Computed values

HSE06 hybrid DFT run on 2H-molybdenum(IV) selenide finished: theoretical direct gap Eg^dir = 1.87 eV, theoretical Eg (with SOC) = 1.47 eV [experiment: smallest direct gap = 1.54 eV (spectroscopic ellipsometry), band gap = 1.1 eV (indirect)]
HSE06 hybrid DFT run on W2MoTe2Se4 in #156 finished: theoretical direct gap Eg^dir = 0.81 eV, theoretical Eg (with SOC) = 0.51 eV, theoretical SOC-corrected minimum direct gap = 0.51 eV
HSE06 hybrid DFT run on K3AgSe4 in #71 finished: theoretical direct gap Eg^dir = 1.35 eV, theoretical Eg (with SOC) = 0.09 eV, theoretical SOC-corrected minimum direct gap = 1.34 eV
HSE06 hybrid DFT run on CsScNpSe5 in #63 finished: theoretical direct gap Eg^dir = 1.38 eV
HSE06 hybrid DFT run on CsHoW2O8 in P-3m1 (remark: 4f levels left out) finished: theoretical direct gap Eg^dir = 6.31 eV, theoretical Eg (with SOC) = 6.10 eV, theoretical SOC-corrected minimum direct gap = 6.19 eV
HSE06 hybrid DFT run on RbNi4(PO4)3 in Pnnm finished: theoretical direct gap Eg^dir = 4.77 eV
HSE06 hybrid DFT run on ScVO2(SeO3)2 in #14 finished: theoretical direct gap Eg^dir = 4.14 eV, theoretical Eg (with SOC) = 4.14 eV
HSE06 hybrid DFT run on Li2NiZrO4 in #119 finished: theoretical direct gap Eg^dir = 4.64 eV